Calculated properties

According to r2SCAN+rVV10, Cs2LiBiF6 (Fm-3m) has a formation energy from the elements of -2.91 eV/atom.
According to r²SCAN, ScNbCo2 (Fm-3m) has a max. atomic moment of 1.41 Bohr magnetons, a μ_0M_s of 0.40 T, a modulus of the electron spin polarization P(EF) of 72 % and an energy by which FM order is favored over the best competing order of 24 meV per magnetic atom.
According to r2SCAN+rVV10, K2HgTe2 (Ibam) has a density of 4.72 g cm⁻³ and a cohesive energy of the solid of 2.40 eV/atom.
At the r2SCAN+U level, Be2FeF7 (Cmmm) shows a formation energy from the elements of -3.14 eV/atom.
According to PBE, ErIrGe (Pnma) has a density of 12.90 g cm⁻³, an energy relative to competing phases of -37 meV/atom and a density of states at the Fermi level of 0.34 per eV per atom.
According to r2SCAN+rVV10, LiMnSb (P4/nmm) has a magnetic moment per atom of 0.00 μ_B/atom.
According to r²SCAN, Li2CoF6 (P42/mnm) has a computed E_gap of 1.09 eV.
In experiments on K3Bi2(PO4)3 (C2/c), the volume is 14.39 Å³/atom (293 K, diffraction). According to HSEsol, K3Bi2(PO4)3 (P-3) has an atomic volume of 15.1 Å³/atom.
At the HSEsol level, K3P (P63/mmc) shows an atomic volume of 34.0 Å³/atom.
At the r²SCAN level, ThRhH5 (P21) shows a magnetic moment per atom of 0.00 μ_B/atom.
At the r2SCAN+rVV10 level, BaNi3Zn2Si3 (Cmcm) shows a density of 6.23 g cm⁻³, an energy relative to competing phases of 42 meV/atom, a cohesive energy of the solid of 4.30 eV/atom and a density of states at the Fermi level of 0.37 per eV per atom.
According to PBE, BaBe2N2 (I4/mcm) has a formation energy from the elements of -0.97 eV/atom.
At the r2SCAN+rVV10 level, CsGaSn2S6 (P1) shows a gravimetric O2 uptake in the first step of 3.4 %.
According to r2SCAN+rVV10, LaTiSbO (P4/nmm) (spin polarization neglected) has an atomic volume of 21.4 Å³/atom.
At the HSE06 level, Na2ZrS3 (C2/m) shows a computed E_gap of 2.66 eV.
According to HSE06, LiSr2AuP2 (Pmma) has a computed direct gap Eg^dir of 0.94 eV.
At the r2SCAN+rVV10 with independent particles and G0W0's gap, where absorption reaches 1 per μm level, ZnSc2S4 thiospinel (gap: G0W0, wavelength: 480, thickness: 500) (remark: 1.06 eV above the gap) shows a photon energy at which the absorption coefficient reaches 1 μm⁻¹ of 3.11 eV.
At the diffusion Monte Carlo on cohesion (with LDA's fixed nodes, against r2SCAN+rVV10) level, CaBe2As2 (P-3m1) shows a change in cohesive energy on going from DFT to diffusion QMC of -0.41 eV/atom.
According to r²SCAN, LiBaBi (P-62m) has a formation energy from the elements of -0.98 eV/atom.
According to DD-r2SCANH with spin-orbit coupling, NaAuF2 (R-3m) has an Eg^dir − Eg (DD-r2SCANH) of 1.14 eV.
According to r2SCAN+rVV10, KNaCoO3 (P21) has an atomic volume of 15.7 Å³/atom.
At the r²SCAN level, CoNi3Al3Si (P1) shows a density of 6.16 g cm⁻³, an energy relative to competing phases of 42 meV/atom, a cohesive energy of the solid of 4.85 eV/atom and a density of states at the Fermi level of 0.21 per eV per atom.
According to r2SCAN+U, V5F12 (P312) has a max. atomic moment of 2.23 Bohr magnetons, a μ_0M_s of 0.40 T, a modulus of the electron spin polarization P(EF) of 100 % and an energy by which FM order is favored over the best competing order of -36 meV per magnetic atom.
According to r²SCAN, LiCu (P4/nmm) has an atomic volume of 13.1 Å³/atom.